Calculated properties

SevenNet-l3i5 (machine-learned potential) predicts that Zr$_{6}$FeZn$_{5}$ (Immm) has a formation energy of -0.24 eV per atom.

LDA (VWN) predicts that SrCaFePbO$_{6}$ (F$\bar{4}$3m) has a magnetic moment of 0.34 μB per atom.

r2SCAN+rVV10 predicts that CoAsS$_{3}$ (C2/m) has a formation energy of -0.29 eV per atom.

HISS predicts that Nb$_{2}$Ni (Fmmm) has a density of states within about 0.2 eV of the Fermi level of 0.590 states/eV per atom and a mean Fermi velocity of 5.847 10⁵ m/s.

SevenNet-0 (machine-learned potential) predicts that Nb$_{6}$GaPb (Pm$\bar{3}$) has a volume of 18.5 Å³ per atom.

r2SCAN meta-GGA predicts that BeHgPbSe4 (C2) has a volume of 27.1 Å³ per atom.

HSE06 hybrid DFT gives Fr$_{2}$ZnCdAs$_{2}$ (P$\bar{6}$m2) (+0.5% biaxial strain in the (0001) plane) an energy relative to the unstrained cell of 0.528 meV/atom and a mean in-plane stress, positive in tension of 0.484 GPa.

HISS predicts that BaPbO2 (P4/mmm) has a bulk modulus of 92 GPa.

GGA-PBEsol gives PbCrF$_{4}$ (C2/m) a formation energy of -2.25 eV per atom.

PET-OMAD-S (machine-learned potential) predicts that Ga$_{3}$AsTe$_{3}$ (R3m) has a formation energy of 0.05 eV per atom.

GFN1-xTB (tight binding) gives TaSi$_{7}$C$_{3}$Ge$_{5}$ (R3m) a density of states within about 0.4 eV of the Fermi level of 0.340 states/eV per atom.

r2SCAN+rVV10 gives hexagonal Ge2Bi2Te5 (P-3m1) (-2.4% biaxial strain in the (0001) plane) a lattice constant a of 4.201 Å, a lattice constant c of 17.89 Å, a density of 7.295 g/cm³, a mean distance to the nearest neighbour of 2.985 Å, a shortest distance from Bi to its first shell of neighbours of 3.025 Å and a longest distance from Bi to its first shell of neighbours of 3.251 Å. In experiments on unstrained Ge2Bi2Te5 (trigonal, P-3m1), a = 4.3, c = 17.366 Å (293 K) and the density is 7.244 g/cm³ (calculated from lattice parameters).

GGA-PBEsol gives TaMoN$_{2}$ (P$\bar{6}$m2) an elastic constant C13 of 218.7 GPa, an elastic constant C33 of 770.1 GPa, an elastic constant C44 of 160.3 GPa, a Poisson's ratio (Hill average) of 0.268, a longitudinal speed of sound in a polycrystal of 7.165 km/s and a transverse speed of sound in a polycrystal of 4.032 km/s.

MACE-MPA-0 (machine-learned potential) predicts that FeRh$_{4}$ZnCd$_{2}$ (P4/mmm) (remark: not the ground state) has a formation energy of -0.10 eV per atom.

GW (G0W0@PBEsol) gives cubic Mg$_{2}$Ge a theoretical band gap of 0.51 eV. In the lab, it shows a band gap of 0.55 eV (cubic).

CHGNet 0.3.0+D3(BJ) (machine-learned potential) predicts that SeO$_{2}$ (P2$_{1}$2$_{1}$2$_{1}$) (+2.4% shear strain between [100] and [001]) has an energy relative to the unstrained cell of 0.356 meV/atom and a shear stress of 0.324 GPa.

PET-MAD-S 1.6+D3(BJ) (machine-learned potential) predicts that demicheleite-(Cl) (BiSCl) has a volume of 25.8 Å³ per atom. Measurements on it find a volume of 25.79 Å³/atom (diffraction).

r2SCAN meta-GGA predicts that AuAgGa$_{2}$ (Cmcm) has a theoretical band gap of 0.00 eV.

HSE06 hybrid DFT predicts that Ta2FeCu (P4/mmm) has a magnetic moment of 0.34 μB per atom.

GGA-PBEsol gives Cr$_{2}$MoVN$_{4}$ (P$\bar{6}$m2) (-1.5% biaxial strain in the (0001) plane) a theoretical band gap of 0.00 eV.

PET-OMAD-S (machine-learned potential) gives AlSH (P$\bar{6}$m2) a volume of 10.8 Å³ per atom.

BEEF-vdW predicts that TaSn$_{3}$SSe$_{7}$ (P3m1) (-1% biaxial strain in the (0001) plane) has a volume of 27.3 Å³ per atom.

PET-MAD-S 1.6 (machine-learned potential) gives La$_{4}$Ir$_{3}$Zn (Pmm2) (+1.5% uniaxial strain along [100]) an energy relative to the unstrained cell of 0.908 meV/atom and a uniaxial stress, positive in tension of 0.783 GPa.

MACE-MPA-0 (machine-learned potential) predicts that Cd$_{8}$SeTe$_{7}$ (Fmm2) has a formation energy of -0.51 eV per atom.